Ru5Si3 (Pbam)
functional: DFT (r2SCAN)
density: 9.52 g/cm3
decomposition energy (negative if stable): 39 meV per atom
energy of cohesion: 6.13 eV per atom
DOS at EF: 0.66 per eV per atom

BaZn2V2O8 (barium zinc vanadium oxide) (P-3, trigonal)
functional: r²SCAN+U
formation enthalpy: -2.43 eV per atom

SrB2S4 (P21/c, monoclinic)
functional: r²SCAN+rVV10
formation enthalpy: -1.12 eV per atom

Zr9O2N4 (P-3c1, trigonal), (11-26) face
functional: DFT (r2SCAN)
γ_surf: 2.11 J/m2

SrCaU2O8 (strontium calcium uranium oxide) (R-3m, rhombohedral)
functional: PBE0
net spin moment: 0.00 Bohr magnetons per atom

ErPd2Si2 (erbium palladium silicide) (I4/mmm, tetragonal)
functional: RPBE
remark: +1.89 eV on another face
RPBE adsorption energy difference E_ads(H) − E_ads(S): 1.03 eV

intermetallic Fe2Co3Al (P-3m1, trigonal), (10-12) face
functional: DFT (r2SCAN)
workfunction: 4.82 eV

BaAgO2 (barium silver oxide) (P4/mmm, tetragonal)
functional: DFT (r2SCAN)
density: 6.87 g/cm3
decomposition energy (negative if stable): -17 meV per atom
energy of cohesion: 4.27 eV per atom
DOS at EF: 0.15 per eV per atom

intermetallic Tb2Zn2Ga3 (Cmcm, orthorhombic)
functional: DFT (r2SCAN)
rigidity modulus: 66 GPa
Young's modulus E: 157 GPa

intermetallic La3Ga4 (R-3, rhombohedral), (14-50) face
functional: DFT (r2SCAN)
workfunction: 3.25 eV

intermetallic YTi2Ga4 (I4/mmm, tetragonal)
functional: r²SCAN+rVV10
largest atomic magnetic moment: 0.74 Bohr magnetons
saturation magnetic polarisation Js: 0.00 T
abs(P(EF)): 0.00 %
ferromagnetic stabilization energy relative to the lowest competing magnetic order: -13 meV per magnetic atom

Hf2AuAl3 (R-3m)
functional: DFT (r2SCAN)
largest atomic magnetic moment: 0.21 Bohr magnetons
saturation magnetic polarisation Js: 0.07 T
abs(P(EF)): 2 %
ferromagnetic stabilization energy relative to the lowest competing magnetic order: 6 meV per magnetic atom

Ca2CdP2 (calcium cadmium phosphide) (Cmc21, orthorhombic)
functional: hybrid DFT (HSE06)
calculated minimum direct band gap: 2.05 eV
calculated band gap with SOC: 2.01 eV
expt.: optical gap 1.98 eV (at an unstated temperature, by optical measurements)

Ba2CdO3 (barium cadmium oxide) (Immm, orthorhombic)
functional: hybrid DFT (HSE06)
calculated minimum direct band gap: 1.82 eV
calculated band gap with SOC: 1.81 eV

intermetallic Fe5Co4 (I4/mmm, tetragonal)
functional: DFT (r2SCAN)
volume per atom: 11.4 Å³/atom

intermetallic CaMg2Ga4 (C2/c, monoclinic)
functional: DFT (r2SCAN)
calculated E_gap: 0.00 eV

marcasite-type osmium ditelluride
functional: hybrid DFT (HSE06)
calculated E_gap: 1.12 eV

YPd2Si (yttrium palladium silicide) (Pnma, orthorhombic), (111) face
functional: DFT (r2SCAN)
workfunction: 3.74 eV

Ti7Ta8PtC16 (titanium tantalum platinum carbide) (P-1, triclinic)
functional: DFT (r2SCAN)
formation enthalpy: -0.71 eV per atom

Gd2HgS4 (Fd-3m)
functional: DFT (r2SCAN)
remark: the magnetic order is undecided
largest atomic magnetic moment: 6.96 Bohr magnetons
saturation magnetic polarisation Js: 0.00 T
ferromagnetic stabilization energy relative to the lowest competing magnetic order: -3 meV per magnetic atom

Al2Se3 (R-3m)
functional: r²SCAN+D4
B0: 39 GPa

Zr3Ge (zirconium germanide) (I-4, tetragonal)
functional: DFT (r2SCAN)
mean energy for a set of vacant lattice sites: 2.44 eV

Ga3AlN4 (Pm)
functional: HSE06+D3
calculated minimum direct band gap: 3.91 eV
calculated band gap with SOC: 3.91 eV
density: 5.58 g/cm3
decomposition energy (negative if stable): 4 meV per atom
expt.: Ga3AlN4 (alloy, P63mc): band gap 3.95 eV (film, 106 nm, 300 K, spectroscopic ellipsometry)

Mg3InGaO6 (magnesium indium gallium oxide) (R3m, rhombohedral)
functional: hybrid DFT (HSE06)
calculated E_gap: 3.79 eV

InAlN2 (P3m1), (10-10) surface
functional: r²SCAN+rVV10
γ_surf: 1.69 J/m2

Ti2ZnN (titanium zinc nitride) (Cmcm, orthorhombic)
functional: DFT (r2SCAN)
density: 5.77 g/cm3
decomposition energy (negative if stable): -8 meV per atom
energy of cohesion: 5.08 eV per atom
DOS at EF: 0.52 per eV per atom

Hf3BN2 (Cmcm, orthorhombic)
functional: DFT (r2SCAN)
net spin moment: 0.00 Bohr magnetons per atom

ordered InSe0.5S2.5 (P1, triclinic)
functional: r²SCAN+rVV10
minimum eigenvalue of the hole effective-mass tensor: 1.59 m_0
hole effective mass in the heaviest direction: 6.31 m_0
absolute VBM offset between spin channels: 0.00 eV
VB1–VB2 splitting at the VBM: 0.23 eV

Li2ZrWO6 (lithium zirconium tungsten oxide) (R3, rhombohedral)
functional: hybrid DFT (HSE06)
calculated minimum direct band gap: 4.80 eV

tantalum heminitride (P42/mnm, tetragonal), (111) face
functional: DFT (r2SCAN)
γ_surf: 2.16 J/m2

GaZr6N4 (gallium zirconium nitride) (Cmcm, orthorhombic)
functional: DFT-PBEsol
volume per atom: 14.0 Å³/atom

MgHgTeSe (R3m, rhombohedral)
functional: r²SCAN+rVV10
volume per atom: 30.5 Å³/atom